Calculated properties

1. Ba2ReH7 (barium rhenium hydride) (Cm, no. 8), (001) biaxial strain, ε = -1.6%: r2SCAN meta-GGA lattice constant a 7.967 Å, lattice constant b 8.557 Å, lattice constant c 5.753 Å, density 5.490 g/cm³, mean distance to the nearest neighbour 1.892 Å, shortest distance from Re to its first shell of neighbours 1.682 Å
2. Al3 Hf2 Ir3 Mg3 Ti1 (Imm2, no. 44), (001) biaxial strain, ε = -0.75%: r2SCAN meta-GGA lattice constant a 4.444 Å, lattice constant b 13.32 Å, lattice constant c 6.403 Å, density 9.947 g/cm³, mean distance to the nearest neighbour 2.692 Å, shortest distance from Al to its first shell of neighbours 2.701 Å
3. Mg3Zn2S3Se2 (R3m): r2SCAN meta-GGA lattice constant a 4.009 Å, lattice constant c 49.04 Å, density 3.341 g/cm³, mean distance to the nearest neighbour 2.406 Å, shortest distance from Zn to its first shell of neighbours 2.336 Å, longest distance from Zn to its first shell of neighbours 2.462 Å
4. Cu2CdSnSe3Te (Cm), -0.5% biaxial strain in the (010) plane: r2SCAN meta-GGA lattice constant a 8.389 Å, lattice constant b 8.441 Å, lattice constant c 7.146 Å, density 5.821 g/cm³, mean distance to the nearest neighbour 2.490 Å, shortest distance from Sn to its first shell of neighbours 2.587 Å
5. Y3PtNi2 intermetallic (P4/mmm, no. 123): r2SCAN meta-GGA lattice constant a 3.403 Å, lattice constant c 10.28 Å, density 8.077 g/cm³, mean distance to the nearest neighbour 2.946 Å
6. ScInS2 (P63/mmc): r2SCAN meta-GGA lattice constant a 3.738 Å, lattice constant c 14.89 Å, density 4.127 g/cm³, mean distance to the nearest neighbour 2.731 Å
7. Ca2Pd3Ga intermetallic (R-3m, no. 166): r2SCAN meta-GGA lattice constant a 5.626 Å, lattice constant c 12.31 Å, density 6.928 g/cm³, mean distance to the nearest neighbour 2.745 Å; vs experiment: a = 5.633, c = 12.3 Å (Y2Rh3Ge type, single crystal, 298 K, single-crystal X-ray diffraction)
8. Al1 As1 Ga1 In2 Sb3 (P1, no. 1): r2SCAN meta-GGA lattice constant a 6.243 Å, lattice constant b 6.246 Å, lattice constant c 7.598 Å, density 5.262 g/cm³, mean distance to the nearest neighbour 2.597 Å, shortest distance from Al to its first shell of neighbours 2.483 Å
9. Hg1 Mg1 P4 Si2 (I-4, no. 82): r2SCAN meta-GGA lattice constant a 5.669 Å, lattice constant c 10.42 Å, density 4.015 g/cm³, mean distance to the nearest neighbour 2.325 Å
10. ordered AlP0.75As0.25 (R3m, no. 160), (0001) biaxial strain, ε = -1%: r2SCAN meta-GGA lattice constant a 3.866 Å, lattice constant c 38.46 Å, density 2.760 g/cm³, mean distance to the nearest neighbour 2.372 Å, shortest distance from P to its first shell of neighbours 2.367 Å, longest distance from P to its first shell of neighbours 2.370 Å
11. Al1 As2 In5 Sb4 (P3m1, no. 156), (0001) biaxial strain, ε = -2%: r2SCAN meta-GGA lattice constant a 4.395 Å, lattice constant c 22.26 Å, density 5.520 g/cm³, mean distance to the nearest neighbour 2.684 Å, shortest distance from Al to its first shell of neighbours 2.454 Å, longest distance from Al to its first shell of neighbours 2.621 Å
12. marcasite iron disulfide, under 4 GPa: r2SCAN meta-GGA lattice constant a 4.392 Å, lattice constant b 5.360 Å, lattice constant c 3.352 Å, density 5.049 g/cm³, mean distance to the nearest neighbour 2.196 Å, shortest distance from S to its first shell of neighbours 2.189 Å; vs experiment: FeS2 (marcasite, Pnnm): a = 4.447, b = 5.429, c = 3.385 Å (single crystal, 160 K, Pnnm setting, single-crystal X-ray diffraction, on the paper's own axes); FeS2 (marcasite, Pnnm) at ambient pressure: density = 4.887 g/cm³
13. B1 lead selenide: DFT (PBEsol) lattice constant a 6.102 Å, density 8.364 g/cm³, mean distance to the nearest neighbour 3.051 Å; vs experiment: a = 6.125 Å (cubic), density = 8.3 g/cm³
14. Zn5S3Te2 (I-4m2): r2SCAN meta-GGA lattice constant a 4.042 Å, lattice constant c 28.04 Å, density 4.917 g/cm³, mean distance to the nearest neighbour 2.441 Å
15. AlAg2 intermetallic (I4/mmm, no. 139): r2SCAN meta-GGA (remark: doubtful) lattice constant a 3.231 Å, lattice constant c 9.392 Å
16. LiO (C2/m), at 1.5 GPa: DFT (PBEsol) lattice constant a 5.594 Å, lattice constant b 3.473 Å, lattice constant c 3.867 Å, density 2.202 g/cm³, mean distance to the nearest neighbour 1.723 Å, shortest distance from Li to its first shell of neighbours 1.942 Å; vs experiment: LiO (P63/mmc) at ambient pressure: density = 2.31 g/cm³